{"formula": "FeO", "sg": "Fm3̄m", "case": "uniaxially strained by +3% along [111]", "experimental value": "FeO (NaCl type, Fm-3m): a = 4.311 Å (on Fe boundary); unstrained FeO (wüstite, Fm-3m): density 5.7 g/cm³", "xc": "DFT-PBEsol", "lattice constant a [Å]": 4.256, "ρ [g/cc]": 6.196, "mean nearest-neighbor separation [Å]": 2.128, "d_min(Fe–first shell) [Å]": 2.128, "distance from iron to the furthest atom in its first coordination sphere [Å]": 2.128, "mean strain normal to the load axis [%]": -1.264}
{"formula": "2H-BaMnO₃", "sg": "P6₃/mmc", "case": "FM ordering", "experimental value": "BaMnO3 (P63/mmc): a = 5.7, c = 4.816 Å (295 K, powder X-ray diffraction); BaMnO3 (β, hexagonal, P63/mmc): density 6.07 g/cm³ (pycnometry)", "xc": "DFT-PBEsol", "lattice constant a [Å]": 5.671, "c-axis lattice parameter [Å]": 4.852, "ρ [g/cc]": 5.904, "mean nearest-neighbor separation [Å]": 2.089}
{"formula": "Li₄AgCuSb₂", "sg": "R3m", "xc": "DFT-PBE", "lattice constant a [Å]": 4.596, "c-axis lattice parameter [Å]": 22.53, "ρ [g/cc]": 5.352, "mean nearest-neighbor separation [Å]": 2.769}
{"formula": "NbTi₅C₂N₂", "sg": "C2", "case": "+1% biaxial strain parallel to (001)", "xc": "DFT-r2SCAN", "lattice constant a [Å]": 9.197, "lattice constant b [Å]": 5.343, "c-axis lattice parameter [Å]": 5.752, "ρ [g/cc]": 5.351, "mean nearest-neighbor separation [Å]": 2.109, "d_min(N–first shell) [Å]": 2.097}
{"formula": "Ba₂SrTi₃O₉", "sg": "P4mm", "case": "+1.6% biaxial strain parallel to (001)", "xc": "DFT (LDA)", "lattice constant a [Å]": 3.974, "c-axis lattice parameter [Å]": 11.63, "ρ [g/cc]": 5.877, "mean nearest-neighbor separation [Å]": 2.119, "d_min(O–first shell) [Å]": 1.893, "distance from oxygen to the furthest atom in its first coordination sphere [Å]": 1.987}
{"formula": "hexagonal Ge₂Sb₂Te₅", "sg": "P3̄m1", "case": "-3% biaxial strain parallel to (0001)", "experimental value": "unstrained Ge2Sb2Te5 (hexagonal, P-3m1): a = 4.225, c = 17.239 Å; unstrained Ge2Sb2Te5 (trigonal, P-3m1): density 6.35 g/cm³ (single crystal, X-ray density)", "xc": "rev-vdW-DF2", "lattice constant a [Å]": 4.141, "c-axis lattice parameter [Å]": 17.66, "ρ [g/cc]": 6.502, "mean nearest-neighbor separation [Å]": 2.959, "d_min(Sb–first shell) [Å]": 2.976, "distance from antimony to the furthest atom in its first coordination sphere [Å]": 3.175}
{"formula": "Ta₄Nb₃C₇", "sg": "R3̄m", "case": "+1% biaxial strain parallel to (0001)", "xc": "DFT-PBE", "lattice constant a [Å]": 3.200, "c-axis lattice parameter [Å]": 53.94, "ρ [g/cc]": 11.32, "mean nearest-neighbor separation [Å]": 2.243, "d_min(Nb–first shell) [Å]": 2.249, "distance from niobium to the furthest atom in its first coordination sphere [Å]": 2.262}
{"formula": "PtS2", "case": "sheet", "xc": "DFT-PBE", "lattice constant a [Å]": 3.574, "mean nearest-neighbor separation [Å]": 2.403, "thickness d from the bottommost to the topmost atom [Å]": 2.463}
{"formula": "Ti₅Te₄", "sg": "I4/m", "case": "at p = 4 GPa", "experimental value": "Ti5Te4 (Ti5Te4 type, I4/m) at ambient pressure: a = 10.16, c = 3.77 Å", "xc": "DFT-PBE", "lattice constant a [Å]": 10.05, "c-axis lattice parameter [Å]": 3.650, "ρ [g/cc]": 6.754, "mean nearest-neighbor separation [Å]": 2.763, "d_min(Ti–first shell) [Å]": 2.745, "distance from titanium to the furthest atom in its first coordination sphere [Å]": 2.914}
{"formula": "ilmenite-type CaSnO₃", "case": "at p = 3 GPa", "experimental value": "CaSnO3 (R-3) at ambient pressure: a = 5.487, c = 15.287 Å (diffraction); CaSnO3 (perovskite type, Pnma) at ambient pressure: density 5.572 g/cm³ (X-ray cell volume)", "xc": "DFT-PBEsol", "lattice constant a [Å]": 5.483, "c-axis lattice parameter [Å]": 15.07, "ρ [g/cc]": 5.250, "mean nearest-neighbor separation [Å]": 2.094, "d_min(O–first shell) [Å]": 2.052, "distance from oxygen to the furthest atom in its first coordination sphere [Å]": 2.420}
{"formula": "RuW2NbO8", "sg": "Cmmm", "case": "+3% uniaxial strain along [001]", "xc": "DFT-PBEsol", "lattice constant a [Å]": 6.793, "lattice constant b [Å]": 6.847, "c-axis lattice parameter [Å]": 5.748, "ρ [g/cc]": 8.567, "mean nearest-neighbor separation [Å]": 1.974, "d_min(O–first shell) [Å]": 1.939}
{"formula": "Ho₂MnSi₃", "sg": "P6/mmm", "xc": "DFT-PBE", "lattice constant a [Å]": 8.148, "c-axis lattice parameter [Å]": 3.891}
{"formula": "TiGeO₄", "sg": "Cmmm", "case": "at p = 5 GPa", "xc": "DFT-PBEsol", "lattice constant a [Å]": 6.348, "lattice constant b [Å]": 6.375, "c-axis lattice parameter [Å]": 2.882, "ρ [g/cc]": 5.253, "mean nearest-neighbor separation [Å]": 1.899, "d_min(O–first shell) [Å]": 1.889}
{"formula": "Al2B2N3As", "sg": "P3m1", "xc": "rev-vdW-DF2", "lattice constant a [Å]": 2.770, "c-axis lattice parameter [Å]": 12.60, "ρ [g/cc]": 3.818, "mean nearest-neighbor separation [Å]": 1.762}
{"formula": "NbSnS4", "sg": "P2/m", "xc": "PBE+D3(BJ)", "lattice constant a [Å]": 5.600, "lattice constant b [Å]": 3.509, "c-axis lattice parameter [Å]": 6.448, "ρ [g/cc]": 4.454, "mean nearest-neighbor separation [Å]": 2.493, "∠(a, c) of the conventional cell [°]": 90.67}
{"formula": "HfTiCl8", "sg": "P2", "xc": "PBE+D3(BJ)", "lattice constant a [Å]": 6.054, "lattice constant b [Å]": 7.292, "c-axis lattice parameter [Å]": 6.206, "ρ [g/cc]": 3.252, "mean nearest-neighbor separation [Å]": 2.322, "∠(a, c) of the conventional cell [°]": 108.1}
{"formula": "Ti₃O", "sg": "P312", "experimental value": "a = 5.142, c = 14.308 Å (cell quoted from ICSD entry 36055)", "xc": "DFT-PBEsol", "lattice constant a [Å]": 5.097, "c-axis lattice parameter [Å]": 14.09, "ρ [g/cc]": 5.014, "mean nearest-neighbor separation [Å]": 2.089, "d_min(Ti–first shell) [Å]": 2.088, "distance from titanium to the furthest atom in its first coordination sphere [Å]": 2.094}
{"formula": "Bi₂AlFeO₆", "sg": "R3", "case": "uniaxially strained by -1.5% along [0001]", "xc": "DFT-PBEsol", "remark": "not the ground state", "lattice constant a [Å]": 5.487, "c-axis lattice parameter [Å]": 13.35, "ρ [g/cc]": 8.538, "mean nearest-neighbor separation [Å]": 1.999, "d_min(Bi–first shell) [Å]": 2.322, "distance from bismuth to the furthest atom in its first coordination sphere [Å]": 2.444}
{"formula": "hcp Al", "experimental value": "Al (Fm-3m): density 2.7 g/cm³ (cast)", "xc": "DFT-PBEsol", "lattice constant a [Å]": 2.840, "c-axis lattice parameter [Å]": 4.670, "ρ [g/cc]": 2.746, "mean nearest-neighbor separation [Å]": 2.840, "d_min(Al–first shell) [Å]": 2.840, "distance from aluminum to the furthest atom in its first coordination sphere [Å]": 2.853}
{"formula": "cubic BaRuO₃", "experimental value": "a = 4.006 Å (powder X-ray diffraction)", "xc": "DFT-PBEsol", "lattice constant a [Å]": 3.971, "ρ [g/cc]": 7.594, "mean nearest-neighbor separation [Å]": 2.150, "d_min(Ru–first shell) [Å]": 1.986, "distance from ruthenium to the furthest atom in its first coordination sphere [Å]": 1.986}
{"formula": "B2 TiRu", "sg": "Pm3̄m", "case": "at p = 1.5 GPa", "experimental value": "TiRu (B2, Pm-3m) at ambient pressure: a = 3.07 Å", "xc": "DFT-PBEsol", "lattice constant a [Å]": 3.038, "ρ [g/cc]": 8.819, "mean nearest-neighbor separation [Å]": 2.631, "d_min(Ru–first shell) [Å]": 2.631, "distance from ruthenium to the furthest atom in its first coordination sphere [Å]": 2.631, "(V − V0)/V0 [%]": -0.637}
{"formula": "MnRhIn₂", "sg": "Fm3̄m", "case": "at p = 3 GPa", "xc": "DFT-PBE", "lattice constant a [Å]": 6.483, "ρ [g/cc]": 9.446, "mean nearest-neighbor separation [Å]": 2.807}
{"formula": "Ni₇Au", "sg": "P4/mmm", "case": "-4.5% biaxial strain parallel to (001)", "xc": "DFT-PBE", "lattice constant a [Å]": 4.926, "c-axis lattice parameter [Å]": 3.752, "ρ [g/cc]": 11.09, "mean nearest-neighbor separation [Å]": 2.420, "d_min(Ni–first shell) [Å]": 2.376, "distance from nickel to the furthest atom in its first coordination sphere [Å]": 2.602}
{"formula": "GeSi₃C₃Sn", "sg": "P3m1", "case": "at p = 1 GPa", "xc": "rev-vdW-DF2", "lattice constant a [Å]": 3.209, "c-axis lattice parameter [Å]": 25.30, "ρ [g/cc]": 4.585, "mean nearest-neighbor separation [Å]": 1.998, "d_min(Sn–first shell) [Å]": 2.049, "distance from tin to the furthest atom in its first coordination sphere [Å]": 2.264}
{"formula": "Ca₂HgSb", "sg": "Fm3̄m", "case": "+2% biaxial strain parallel to (111)", "xc": "DFT-PBEsol", "lattice constant a [Å]": 7.620, "ρ [g/cc]": 6.048, "mean nearest-neighbor separation [Å]": 3.222, "d_min(Ca–first shell) [Å]": 3.219, "distance from calcium to the furthest atom in its first coordination sphere [Å]": 3.326, "strain component in the direction normal to (111) [%]": -1.398}
{"formula": "Lu₂CoC₄", "sg": "Ibam", "xc": "DFT-PBE", "lattice constant a [Å]": 7.403, "lattice constant b [Å]": 9.295, "c-axis lattice parameter [Å]": 4.944}
{"formula": "HfSeS", "sg": "P3̄m1", "case": "-1.5% biaxial strain parallel to (0001)", "xc": "PBE+D3(BJ)", "lattice constant a [Å]": 3.602, "c-axis lattice parameter [Å]": 23.82, "ρ [g/cc]": 7.187, "mean nearest-neighbor separation [Å]": 2.591, "d_min(S–first shell) [Å]": 2.536, "distance from sulfur to the furthest atom in its first coordination sphere [Å]": 2.538}
{"formula": "o-ZrRuP", "case": "uniaxially strained by +1% along [001]", "experimental value": "ZrRuP (Pnma): a = 6.401, b = 3.868, c = 7.32 Å (on the paper's own axes)", "xc": "DFT-r2SCAN", "lattice constant a [Å]": 6.437, "lattice constant b [Å]": 3.865, "c-axis lattice parameter [Å]": 7.389, "ρ [g/cc]": 8.067, "mean nearest-neighbor separation [Å]": 2.516, "d_min(P–first shell) [Å]": 2.400}
{"formula": "HfSnO₄", "sg": "P4/mmm", "case": "at p = 12 GPa", "xc": "DFT-r2SCAN", "lattice constant a [Å]": 3.526, "c-axis lattice parameter [Å]": 4.988, "ρ [g/cc]": 9.670, "mean nearest-neighbor separation [Å]": 2.159, "d_min(Hf–first shell) [Å]": 2.158, "distance from hafnium to the furthest atom in its first coordination sphere [Å]": 2.158}
{"formula": "CaPbZr₂O₆", "sg": "Amm2", "case": "at p = 16 GPa", "xc": "DFT-PBEsol", "lattice constant a [Å]": 4.058, "lattice constant b [Å]": 7.843, "c-axis lattice parameter [Å]": 7.831, "ρ [g/cc]": 7.005, "mean nearest-neighbor separation [Å]": 2.110, "d_min(Zr–first shell) [Å]": 2.010}
{"formula": "TaTiN₂", "sg": "Imm2", "case": "+2% biaxial strain parallel to (010)", "xc": "DFT-PBE", "lattice constant a [Å]": 2.989, "lattice constant b [Å]": 5.569, "c-axis lattice parameter [Å]": 5.169, "ρ [g/cc]": 9.912, "mean nearest-neighbor separation [Å]": 2.213, "d_min(Ta–first shell) [Å]": 2.212}
{"formula": "MgAg₄Cd₂Sn", "sg": "R3̄m", "xc": "DFT-PBE", "lattice constant a [Å]": 4.801, "c-axis lattice parameter [Å]": 24.04, "ρ [g/cc]": 8.299, "mean nearest-neighbor separation [Å]": 2.896}